Computed values

crystal  method  average volume per atom [Å^3/atom]  expt.
orthorhombic gadolinium orthoaluminate  r²SCAN  10.3  volume = 10.38 Å³/atom (295 K, diffraction)